Simulation summary

Within BEEF-vdW, CaLiYIn (space group F-43m) (remark: without LO-TO splitting) is found to have an ω_max(Γ) of 298 cm-1. RbY2InS4 (space group P-6m2) ((11-20) biaxial strain, ε = +1%) was studied in DFT (r2SCAN), where its wavenumber of the lowest-lying optical phonon at the Brillouin zone centre (negative if imaginary) equals 32.39 cm-1, its relative permittivity ε_r (electronic contribution, averaged over directions) equals 5.622 and its n_avg (long-wavelength limit, mean over directions) equals 2.371. InAl5N4As2 (space group R3) ((0001) biaxial strain, ε = +0.8%) was studied in vdW-DF3-opt2, where its E(ε) − E(0) equals 1.523 meV/atom and its average in-plane stress (σ_xx + σ_yy)/2 (tensile > 0) equals 1.930 GPa. Within DFT-PBEsol, YCu3As2 (space group P-3m1) is found to have a formation energy per atom of -0.51 eV per atom. Within DFT-PBEsol, Fe3Al (space group Fm-3m) (+2% biaxial strain in the (001) plane, other dimensions held) is found to have a wavenumber of the lowest-lying optical phonon at the Brillouin zone centre (negative if imaginary) of 191.7 cm-1. Within optB86b-vdW, B20 MnSi (space group P2_13) ((001) biaxial strain, ε = +0.75%) is found to have a magnetic moment of 0.49 μB/atom. In experiments on unstrained MnSi (cubic B20, P213), the saturation moment per atom is 0.2 μB (single crystal, SQUID magnetometry). Within GW (G0W0@HSE06), LiNbO2 (space group P6_3/mmc) (uniaxially strained by -1% along [11-20]) is found to have a calculated band-gap energy of 2.65 eV. Hf2Ti3Ir (space group R-3m) was studied in SevenNet-0 (machine-learned potential) (remark: without LO-TO splitting), where its ω_max(Γ) equals 247 cm-1. MnZnSi (space group I4/mmm) was studied in HSE12s, where its density of states within about 0.2 eV of the Fermi energy equals 0.430 states/eV per atom, its degree of spin polarisation around E_F equals -16.71 % and its maximum local spin moment equals 4.461 μ_B. SnGeTe3 (space group P-31m) was studied in vdW-DF3-opt2, where its atomic volume equals 31.5 A^3/atom. CaCdC2N4 (space group R-3m) (1:1 superlattice) was studied in DFT (LDA) (remark: doubtful: it includes the strain energy of another functional's geometry), where its formation energy per atom equals -0.57 eV per atom. LaLuV2O8 (space group I-4m2) was studied in DFT (r2SCAN) (remark: doubtful), where its harmonic average of the effective mass of holes over crystal directions equals 1.641 m_0. Ti5Sn (space group Cmmm) was studied in GAM, where its atomic volume equals 17.9 A^3/atom. Within r2SCAN+D3(BJ), 3R-MoS2 (space group R3m) (uniaxially strained by -2% along [1-100]) is found to have an E(ε) − E(0) of 4.997 meV/atom and a uniaxial normal stress (compression negative) of -4.520 GPa. TaF4 (space group I4/mmm) ((001) biaxial strain, ε = -3%) was studied in r2SCAN+D3(BJ), where its a-axis lattice constant equals 3.943 Å, its crystal density equals 7.023 g cm⁻³, its mean nearest-neighbour distance equals 1.927 Å, its smallest first-neighbour distance of fluorine equals 1.897 Å and its first-shell F bond distance (max.) equals 1.971 Å. Na2InGaS4 (space group I-4) was studied in DFT (r2SCAN) (remark: without LO-TO splitting), where its ω_max(Γ) equals 356 cm-1. Within r2SCAN+rVV10, Ta2NbMoS8 (space group Pmm2) is found to have an atomic volume of 19.3 A^3/atom. Li2Al2TeSe3 (space group C2) was studied in SCAN, where its enthalpy of mixing ΔH_mix from the I-42d end members LiAlSe2 and LiAlTe2 equals 10.93 meV/atom. MgPbHg2S4 (space group Cm) was studied in DFT (LDA) (remark: doubtful: the gap is so narrow that the bands may be inverted), where its harmonic average of the effective mass of holes over crystal directions equals 0.828 m_0. Within optB88-vdW, HfRu2B2 (space group I4/mmm) is found to have an atomic volume of 12.2 A^3/atom. La2Rh4CuNiB2 (space group I4/mmm) was studied in DFT (r2SCAN), where its formation energy per atom equals -0.54 eV per atom. zinc-blende GaSb ((001) biaxial strain, ε = -2%) was studied in DFT (r2SCAN), where its calculated band-gap energy equals 0.50 eV. In experiments on unstrained GaSb (sphalerite, F-43m), the band gap is 0.72 eV (at Γ). ZrS3 (space group P21/m) (-2% uniaxial strain along [100]) was studied in PET-OMat-S+D3(BJ) (machine-learned potential), where its E(ε) − E(0) equals 2.978 meV/atom and its uniaxial normal stress (compression negative) equals -2.434 GPa. VFe3 (space group Pm-3m) was studied in SCAN (remark: doubtful), where its atomic volume equals 11.8 A^3/atom. ScMnPt2 (space group I4/mmm) was studied in DFT-PBEsol, where its atomic volume equals 15.5 A^3/atom. LiHgBiF6 (space group P3) was studied in DFT-PBEsol, where its wavenumber of the lowest-lying optical phonon at the Brillouin zone centre (negative if imaginary) equals 57.38 cm-1, its relative permittivity ε_r (electronic contribution, averaged over directions) equals 3.479, its n_avg (long-wavelength limit, mean over directions) equals 1.865 and its linear birefringence (e-ray index minus o-ray index) equals 0.046. kagome FeGe (uniaxial strain ∥ [1-100]: -3.6%, transverse dimensions constant) was studied in WC, where its calculated band-gap energy equals 0.00 eV. As measured, unstrained FeGe (hexagonal kagome (CoSn type), P6/mmm) has a band gap of 0 eV (metallic, no gap). Ba2Rh2Ga (space group R-3m) was studied in DFT (r2SCAN), where its atomic volume equals 33.0 A^3/atom. Within DFT (r2SCAN), NbAuLi (space group Cmme) (at a pressure of 3 GPa) is found to have an a-axis lattice constant of 3.997 Å, a b of 3.985 Å, a unit cell dimension c of 12.09 Å, a crystal density of 10.24 g cm⁻³, a mean nearest-neighbour distance of 2.697 Å and a smallest first-neighbour distance of niobium of 2.822 Å. Within DFT (r2SCAN), MgYPt2 (space group P4/mmm) is found to have an atomic volume of 18.5 A^3/atom. CuF3 (space group P6_322) (-3% biaxial strain in (10-10), no Poisson relaxation) was studied in sX-LDA, where its calculated band-gap energy equals 0.53 eV. Within DFT-PBEsol, BaMn2As2O (space group P4/mmm) (remark: doubtful) is found to have a unit cell dimension c of 6.504 Å.